DFT results

Calculations on WP₂ (#139) (constrained to the WAs₂ lattice) with DFT-LDA yield a near-Fermi-level density of states (DOS, window half-width ≈ 0.2 eV) of 0.668 states/eV per atom and a Fermi velocity averaged over the Fermi surface of 5.357 10⁵ m/s.

With GGA-PBE, we obtain for Nb2S3Se (P-6m2) (P-6m2 order with 15% unlike pairs) (remark: doubtful) a near-Fermi-level density of states (DOS, window half-width ≈ 0.4 eV) of 0.697 states/eV per atom.

Calculations on C₅Si₃ (#156) with GFN1-xTB (tight binding) yield a volume per atom of 10 A^3/atom.

Calculations on ordered Ga₀.₅Al₀.₅P (#115) (+1.5% [100] uniaxial strain) with rSCAN yield an energy relative to the unstrained structure of 2.594 meV/atom and a σ_uniaxial (tensile > 0) of 2.147 GPa.

Calculations on La₂O₂Se (#164) (-2% [0001] uniaxial strain) with GGA-PBEsol yield a hole eff. mass (directional harmonic avg.) of 1.033 mₑ, an energy relative to the unstrained structure of 3.262 meV/atom and a σ_uniaxial (tensile > 0) of -2.531 GPa.

With PET-MAD-S 1.6 (machine-learned potential), we obtain for WMo3N4 (Fmm2) an isotropic shear modulus μ (Hill approximation) of 116.7 GPa and a Young's modulus (Voigt–Reuss–Hill average) of 308.8 GPa.

With GGA-PBEsol, we obtain for gamma-TaNO (-1.5% [010] uniaxial strain, lateral dimensions fixed) a computed band gap of 2.2 eV. As measured, unstrained TaNO (C2/m) has an optical gap of 2.15 eV (roughly, at an unstated temperature).

Calculations on ReMoTe₄ (#187) with GGA-PBE yield a DOS(E_F) of 0.601 states/eV per atom, a degree of spin polarisation around E_F of 43.87 % and a maximum local spin moment of 0.478 μ_B.

Calculations on Fe2Pt3Pd3 (P4mm) with r2SCAN meta-GGA (remark: doubtful: it includes the strain energy of another functional's geometry) yield a ΔH_f of -0.2 eV per atom.

With GGA-PBE, we obtain for TaLaO₄ (#13) a unit-cell parameter a of 5.343 Å, a b of 5.771 Å, a lattice parameter c of 5.511 Å, a D_calc of 7.554 g/cc, an average nearest-neighbor distance of 2.018 Å and an interaxial angle β in the conventional cell of 96.77 degrees.

With GGA-PBE, we obtain for AgInBr2 (P-3m1) (+4.5% biaxial strain in the (0001) plane) a unit-cell parameter a of 4.516 Å, a lattice parameter c of 7.127 Å, a D_calc of 5.045 g/cc, an average nearest-neighbor distance of 3.079 Å, a shortest Br–neighbor distance in the first coordination shell of 2.989 Å and a maximum distance from Br to its first-shell neighbors of 2.989 Å.

Calculations on ordered Ga₀.₅Al₀.₅P₀.₅Sb₀.₅ (#24) (shear strain of +3.6% between the [100] and [001] directions) with GGA-PBEsol yield a conduction-band effective mass of 0.09 mₑ.

With PET-OMAD-S (machine-learned potential), we obtain for YSc2N3 (P2/m) an incompressibility of 187 GPa.

Calculations on Ni₅Ca₄As₅ (#63) with GGA-PBE yield a unit-cell parameter a of 4.040 Å, a b of 31.16 Å and a lattice parameter c of 8.149 Å.

Calculations on ordered Sn₀.₆₂₅Ge₀.₃₇₅O (#8) with HSE03 yield a computed band gap of 1.1 eV.

Calculations on WC (#186) ((0001) plane strained biaxially by +3.6%) with LDA (VWN) yield a computed band gap of 0.0 eV. When unstrained WC (P-6m2) is measured, the band gap is 0 eV (a metal, no gap).

Calculations on Bi₂Mg₂Ca (#164) with GGA-PBE yield a volume per atom of 31 A^3/atom. In experiments on it, the volume is 29.57 Å³/atom (173 K, diffraction).

With DFT-LDA, we obtain for FeSbAs (#31) a volume per atom of 17 A^3/atom.

With GGA-PBEsol, we obtain for In₃Pd (#221) a volume per atom of 21 A^3/atom.

With GGA-PBE, we obtain for NiFe₂Ru (#123) (at 20 GPa) a magnetic moment of 1.2 μB/atom.

With GGA-PBEsol, we obtain for FeNiB2 (Amm2) (+0.5% biaxial strain in the (001) plane) a near-Fermi-level density of states (DOS, window half-width ≈ 0.2 eV) of 0.459 states/eV per atom, a Fermi velocity averaged over the Fermi surface of 2.989 10⁵ m/s, a degree of spin polarisation around E_F of 5.90 %, a maximum local spin moment of 0.958 μ_B, an energy relative to the unstrained structure of 0.604 meV/atom and an average in-plane stress (tensile positive) of 2.514 GPa.

Calculations on Ge₂Bi₂Te₅ (#160) ((0001) plane strained biaxially by -0.5%) with rev-vdW-DF2 yield an energy relative to the unstrained structure of 0.405 meV/atom and an average in-plane stress (tensile positive) of -0.381 GPa.

Calculations on a 2D slab of TiPbCl₃I₃ (biaxial in-plane strain ε = +0.8%) with GGA-PBEsol yield a computed lowest direct bandgap of 1.352 eV.

With DFT-LDA, we obtain for Si4C3Ge (R3m) a near-Fermi-level density of states (DOS, window half-width ≈ 0.2 eV) of 0.229 states/eV per atom.